Computed values

Mn6SnGe (space group P4/mmm) was studied in DFT-PBE (remark: not the ground state), where its E_f equals 0.07 eV/atom.
Within DFT-PBE, TaNb2P3 (space group Amm2) (remark: doubtful) is found to have an E_f of -1.01 eV/atom.
Within DFT-PBEsol, tetragonal hafnium germanate (space group P-4m2) (remark: doubtful: it includes the strain energy of another functional's geometry) is found to have an E_f of -2.45 eV/atom.
Within DFT-r2SCAN, hexagonal molybdenum rhenium telluride (MoReTe4) (space group P-6m2) (remark: doubtful: it includes the strain energy of another functional's geometry) is found to have an E_f of -0.04 eV/atom.
trigonal NbSiC2 (space group P3m1) was studied in DFT-PBE, where its E_f equals 0.11 eV/atom.
Within PET-OMat-S (machine-learned potential), tetragonal tantalum selenide (TaSe4) (space group P4/mcc) is found to have an E_f of -0.52 eV/atom.
orthorhombic hafnium(IV) silicate (space group Fmmm) was studied in DFT-PBE, where its E_f equals -3.03 eV/atom. Measurements on HfSiO4 (I41/amd) find a formation enthalpy of -2050 kJ/mol (powder, 298 K, drop solution calorimetry).
Within DFT (LDA), rhombohedral Sn5C4Ge (space group R3m) is found to have an E_f of 0.84 eV/atom.
Ga4AlAs5 (space group R3m) was studied in LAK (remark: doubtful: it includes the strain energy of another functional's geometry), where its E_f equals -0.51 eV/atom.
rhombohedral titanium molybdenum carbide (Ti4MoC5) (space group R-3m) was studied in LAK (remark: doubtful: it includes the strain energy of another functional's geometry), where its E_f equals -0.77 eV/atom.
Within PET-OMAD-S (machine-learned potential), tetragonal tin lead selenide (SnPb4Se5) (space group I-4m2) is found to have an E_f of -0.29 eV/atom.
Hf2AlC MAX phase (space group P63/mmc) was studied in DFT-r2SCAN, where its E_f equals -0.82 eV/atom.
tetragonal strontium titanium ruthenium oxide (Sr2TiRuO6) (space group P4/mmm) was studied in rVV10, where its E_f equals -2.70 eV/atom.
hexagonal tantalum(IV) carbide (space group P-62m) was studied in DFT-r2SCAN, where its E_f equals -0.22 eV/atom. Measurements on TaC (Fm-3m) find a formation enthalpy of -35 kcal/mol, or -0.759 eV/atom (298 K).
Within DFT (LDA), rhombohedral gallium scandium aluminum oxide (Ga2ScAlO6) (space group R3) (R3 order with 12% unlike pairs) (remark: doubtful: it includes the strain energy of another functional's geometry) is found to have an E_f of -2.89 eV/atom.
Within LAK, tetragonal sodium hafnium vanadium oxide (Na2HfVO4) (space group P4/mmm) (remark: doubtful: it includes the strain energy of another functional's geometry) is found to have an E_f of -2.52 eV/atom.
Within PBE+D3(BJ), tetragonal copper tin oxide (CuSn3O4) (space group P4mm) is found to have an E_f of -1.10 eV/atom.
orthorhombic Zn2Hg3SeTe4 (space group Imm2) was studied in DFT-PBEsol, where its E_f equals -0.25 eV/atom.
Within PET-OMat-S (machine-learned potential), rhombohedral InAlPAs (space group R3m) is found to have an E_f of -0.37 eV/atom.
Hg2ZnSe3 (space group P3m1) was studied in rev-vdW-DF2 (remark: doubtful: it includes the strain energy of another functional's geometry), where its E_f equals -0.28 eV/atom.
Within DFT (LDA), monoclinic Sn2Ge3Si3 (space group Pm) is found to have an E_f of 0.11 eV/atom.
rhombohedral VNbCO (space group R3m) was studied in DFT (LDA), where its E_f equals -1.45 eV/atom.
orthorhombic sodium cobalt indium fluoride (Na2CoInF7) (space group Ima2) was studied in PBE+U, where its E_f equals -2.79 eV/atom.
Within DFT-PBEsol, trigonal magnesium zinc cadmium oxide (Mg3Zn2CdO6) (space group P31m) is found to have an E_f of -2.02 eV/atom.